First-principles data

DFT (PBEsol) predicts that B1 TlCl has a one-third of the trace of the high-frequency dielectric tensor of 4.687, an isotropically averaged refractive index n(λ → ∞) of 2.165 and a birefringence n∥ − n⊥ relative to the optic axis of 0.000. In experiments on TlCl (CsCl type, Pm-3m), the electronic permittivity is 5.1 (infrared reflectivity oscillator fit). In experiments on TlCl (cubic, Pm-3m), the refractive index is 2.247 (at 589 nm). DFT (PBEsol) predicts that Ru₃CoGeSi₃ in No. 6 has an average distance from the Ru site to its 10 nearest neighbors of 2.628 angstrom. DFT (PBEsol) predicts that La₂FeTiS₆ (lanthanum iron titanium sulfide) in No. 225 (at a pressure of 6 GPa) (remark: doubtful) has a density of states within about 0.2 eV of the Fermi energy of 0.213 states/eV per atom. DFT-LDA predicts that SnGe₅Si₂ in No. 160 ((0001) plane strained biaxially by +0.75%) has a density of states within about 0.2 eV of the Fermi energy of 0.031 states/eV per atom, a ΔE vs. the undeformed cell of 1.239 meV per atom and a direction-averaged in-plane stress σip (positive for tension) of 1.222 GPa. EAM (force field) gives the Ti-Mo-Co compound Ti₃Mo₃Co₇ in No. 160 ((112̄0) plane strained biaxially by -1.5%) a ΔE vs. the undeformed cell of 5.568 meV per atom and a direction-averaged in-plane stress σip (positive for tension) of -4.430 GPa. AM05 predicts that NaMnSb (sodium manganese antimonide) in No. 129 (remark: not the ground state) has a density of states within about 0.2 eV of the Fermi energy of 0.648 states/eV per atom, a degree of spin polarisation around EF of -30.32 % and a highest spin moment of any atom of 3.799 μ_B. Experiment gives it an ordered moment of 4.08 μB (powder, for Mn, 24 K, neutron diffraction). PET-OMat-S (machine-learned potential) gives rock salt MgS ((111) plane strained biaxially by +2.25%) a ΔE vs. the undeformed cell of 8.719 meV per atom and a direction-averaged in-plane stress σip (positive for tension) of 3.394 GPa. r2SCAN meta-GGA predicts that ZnHgSTe in No. 160 has a density of states within about 0.2 eV of the Fermi energy of 0.029 states/eV per atom.